First-principles data

DFT (PBEsol) gives tetragonal Ba3GeO5 (I4/mcm) an average volume per atom of 16.8 A^3/atom.
DFT (PBE) predicts that trigonal SnGe2SeTe2 (P3m1) has an average volume per atom of 28.4 A^3/atom.
GFN1-xTB (tight binding) gives monoclinic GeSi3 (P2/m) an average volume per atom of 22.6 A^3/atom.
DFT-LDA predicts that cubic Na2S (sodium sulphide) (Fm-3m) has an average volume per atom of 21.7 A^3/atom. In experiments on Na2S (Fm-3m), the volume is 23.39 Å³/atom (diffraction).